Simulation summary

[GGA-PBEsol] trigonal palladium ditelluride (PdTe2) (space group P-3m1, No. 164), uniaxial strain ∥ [11-20]: -4.5%: lattice constant a = 4.048 Å, lattice parameter c = 5.169 Å, density ρ = 8.463 g/cm^3, nearest-neighbor distance averaged over all atoms = 2.687 Å, minimum first-shell distance around Te = 2.687 Å, distance from Te to its farthest first-shell neighbor = 2.692 Å [observed: unstrained PdTe2 (CdI2 type, P-3m1): density = 8.29 g/cm³ (polycrystal); unstrained PdTe2 (merenskyite, P-3m1): a = 4.037, c = 5.132 Å]
[GGA-PBEsol] monoclinic ordered W0.25Mo0.75 (space group P2/m, No. 10): bulk modulus B0 = 291 GPa
[GGA-PBEsol] zinc monoselenide (ZnSe): theoretical E_gap = 1.23 eV [observed: band gap = 2.8 eV (bulk)]
[PBE+D3(BJ)] rutile magnesium difluoride: atomic volume = 11.0 Å³ per atom [observed: volume = 10.88 Å³/atom (diffraction)]
[GGA-PBEsol] CaGaSiH (space group P3m1), +3% biaxial strain in the (0001) plane (remark: doubtful): nearest-neighbor distance averaged over all atoms = 2.096 Å, (0001) out-of-plane strain = -1.995 %
[r²SCAN] cubic NaIn (space group Fd-3m, No. 227): atomic volume = 24.6 Å³ per atom [observed: volume = 24.63 Å³/atom (diffraction)]
[GLLB-SC] tetragonal ordered In0.5Al0.5P (space group P-4m2, No. 115), +1.6% isotropic strain within the (100) plane: me* = 0.33 m0
[r²SCAN] SrAl4 (space group I4/mmm): atomic volume = 22.2 Å³ per atom